Crystal; Symmetry; System; Functional; Cell volume per atom [Å³/atom]; measured
Al9ZnMnW; P-6m2; -; DFT-PBE; 16.1; -
PtVSi; F-43m; -; DFT-PBE; 16.5; -
delta-niobium nitride; -; -; RPBE; 10.9; volume = 10.47 Å³/atom (diffraction)
ordered Sn0.2Si0.8C; I-4m2; +0.75% isotropic strain within the (001) plane; MACE-MPA-0 (machine-learned potential); 11.6; -
V4SrO10; P-1; -; PBE+U; 13.5; -
InAlPSb; P3m1; -0.8% biaxial strain in the (10-10) plane; DFT-r2SCAN; 27.0; -
NiNbGe2Si2; F222; -; DFT-PBE; 14.9; -
Zn6CdSe2Te5; R3m; -; MACE-MPA-0 (machine-learned potential); 29.0; -